Calculated properties

* La<sub>3</sub>Ti<sub>2</sub>Ge<sub>4</sub>N<sub>11</sub> (P4<sub>2</sub>bc, #106): r²SCAN ΔH<sub>f</sub> -1.0 eV per atom
* Na2TiMoO6 (R3): r²SCAN average volume per atom 11 A^3/atom
* Al<sub>9</sub>O<sub>12</sub>(NO<sub>2</sub>)F<sub>2</sub> (P1, #1): r2SCAN+rVV10 density 3.54 g/cm³, E<sub>hull</sub> (compound itself excluded from the hull) 50 meV/atom, energy of cohesion 6.15 eV per atom
* Rb<sub>2</sub>Sn<sub>2</sub>O<sub>3</sub> (Pmmn, #59): PBEsol, with HSE06's band energies ρ<sub>acoustic</sub>/ρ<sub>total</sub> for holes, to the nearest 5% 0.00 %, hole transport relaxation time τ<sub>h</sub> 20 fs, hole mobility along the highest-mobility axis (full matrix elements) 120 cm² V⁻¹ s⁻¹, magnitude of the thermoelectric power α for hole doping of 10¹⁸ cm⁻³ within that model 320 uV/K, HSE06 valence-band density-of-states mass 0.30 m_0, weighted hole mobility μ(m*<sub>DOS</sub>/m<sub>e</sub>)^(3/2) 19 cm² V⁻¹ s⁻¹
* Gd<sub>5</sub>Sc<sub>3</sub>O<sub>12</sub> (P1, #1): HSE06, on the structure from r2SCAN ε<sub>inf</sub> 3.82
* MnFeF5 (C2/c): r2SCAN+U compression modulus 83 GPa
* LiCaO (P4/mmm): r²SCAN average volume per atom 16 A^3/atom
* Tm<sub>5</sub>Pb<sub>3</sub>Ge (P6<sub>3</sub>/mcm, #193): PBEsol ΔH<sub>f</sub> -0.7 eV per atom
* AuSi<sub>2</sub>P<sub>3</sub> (Cc, #9): HSEsol calculated E<sub>g</sub>^dir 0.69 eV, calculated E<sub>g</sub>^SOC 0.65 eV, density 5.13 g/cm³, E<sub>hull</sub> (compound itself excluded from the hull) 20 meV/atom
* RhBO<sub>3</sub> (R-3c, #167), temperature: 300, mass of: Rh, mass: 27.0: Boltzmann equation in r2SCAN, with Rh's mass set to 27 directionally averaged κ<sub>L</sub> at 300 K from the r2SCAN phonon BTE with one element's mass altered 72.24 W/m-K, largest principal value of the r2SCAN BTE lattice thermal conductivity tensor at 300 K with the mass of one element artificially altered 75.73 W/m-K, r2SCAN BTE phonon thermal conductivity κ<sub>ph</sub> in the direction of poorest heat conduction at 300 K, with one element assigned a different mass 70.49 W/m-K, κ<sub>L</sub>,max/κ<sub>L</sub>,min at 300 K (r²SCAN, BTE, mass of one element modified) 1.07, mean phonon thermal conductivity of the isotopically pure crystal at 300 K from the Boltzmann transport equation in r2SCAN, with the mass of one element altered 73.56 W/m-K, mean phonon Γ/ω at 300 K (r2SCAN BTE, atomic mass of one species altered) 0.30 %
* PdAu<sub>3</sub>Sb<sub>4</sub> (P-3m1, #164): r²SCAN shear modulus G 20 GPa, modulus of elasticity in tension 55 GPa
* Hf<sub>2</sub>O (P-31m, #162): PBEsol ΔH<sub>f</sub> -1.8 eV per atom
* delta-Sb<sub>2</sub>Te: r2SCAN+rVV10, quasi-harmonic to first order r2SCAN average linear TEC in the range 300–1000 K 14.7 10⁻⁶/K, (∂P/∂T)_V at 300 K (r2SCAN) 1.36 MPa/K, r2SCAN-calculated mean Grüneisen constant at 300 K 1.06, average linear thermal expansion coefficient at 300 K (dispersion-corrected r2SCAN) 14.7 10⁻⁶/K
* (010)-oriented Sc<sub>2</sub>Si<sub>3</sub> surface (Fdd2, #43): r²SCAN surface energy σ 1.2 J m-2
* Mg2CdB2 (R-3m), spin-orbit: if heavy: isotropic Eliashberg theory in r2SCAN superconducting T<sub>c</sub> within the isotropic approximation to Eliashberg theory 0.0 K
* Sc<sub>5</sub>Si<sub>9</sub> (Amm2, #38): PBEsol average volume per atom 16 A^3/atom
* Tl<sub>2</sub>Zn<sub>3</sub>Te<sub>4</sub> (C2/c, #15), temperature: 300: r²SCAN lattice thermal conductivity κ<sub>L</sub> in the c direction at 300 K from the phonon BTE with the r2SCAN functional 0.54 W/m-K
* Hf<sub>2</sub>BiN (P6<sub>3</sub>/mmc, #194): r²SCAN compression modulus 148 GPa
* Ag<sub>2</sub>RhIrS<sub>4</sub> (P-3m1, #164): HSE06 ΔH<sub>f</sub> -0.5 eV per atom
* Li<sub>2</sub>CaB<sub>3</sub> (Cmcm, #63): r²SCAN spectral width of the hyperbolic region 2.85 eV, metric chroma (C*) 2, L* value 71, a* -2, yellowness (b*) -1, minimum ħω_p over polarizations 2.10 eV
* Sc<sub>4</sub>TaNb<sub>3</sub>O<sub>16</sub> (Pmm2, #25): r²SCAN ε<sub>inf</sub> 5.09, lowest zone-center optical phonon frequency 54 cm-1, top of the phonon spectrum at Γ with the LO–TO correction applied 834 cm-1, mean wavenumber of the polar vibrational modes 104 cm-1
* Cu<sub>2</sub>Hg<sub>3</sub>Ga<sub>2</sub>S<sub>2</sub>Cl<sub>6</sub> (P-1, #2): HSEsol calculated energy gap 3.2 eV
* Nb<sub>6</sub>SnBi (Pm-3, #200): r²SCAN shear modulus G 53 GPa, modulus of elasticity in tension 144 GPa
* (100)-oriented InAlP<sub>2</sub> surface (P-4m2, #115): r2SCAN+rVV10 surface energy σ 1.0 J m-2
* InAl<sub>4</sub>As<sub>5</sub> (I-4m2, #119): r2SCAN+rVV10 net magnetic moment μ 0.0 μB/atom
* RbHg<sub>3</sub>Cd<sub>3</sub>GeAs<sub>3</sub>S<sub>12</sub> (R3, #146): r2SCAN+rVV10 E<sub>hull</sub> (compound itself excluded from the hull) 38 meV/atom
* NiMn(BO<sub>3</sub>)<sub>2</sub> (R-3, #148), start: r²SCAN: G0W0 from r2SCAN E<sub>g</sub> (G0W0/r2SCAN) 2.92 eV, smallest direct QP gap between same-spin bands from single-shot GW on r2SCAN 3.02 eV, CBM spin splitting (G0W0, r²SCAN starting point) 0.22 eV, quasiparticle spin splitting of the VB edge in r²SCAN-based G_0W_0 0.37 eV
* (210)-oriented FeNiAs<sub>6</sub> surface (Pn-3, #201), treated as non-magnetic: r²SCAN surface energy σ 1.2 J m-2
* MgSn<sub>2</sub>S<sub>4</sub> (Fd-3m, #227): r2SCAN+rVV10 compression modulus 60 GPa
* CuPt-type InGaP<sub>2</sub>: r²SCAN compression modulus 76 GPa
* r-boron monosulfide: rev-vdW-DF2 average volume per atom 14 A^3/atom
* LaRu<sub>2</sub>As<sub>2</sub> (I4/mmm, #139): anisotropic Eliashberg theory in r2SCAN r2SCAN superconducting critical temperature from the anisotropic Eliashberg equations 6.9 K; vs experiment: superconducting temperature 7 K (the onset of the transition, by magnetic susceptibility, on a polycrystal)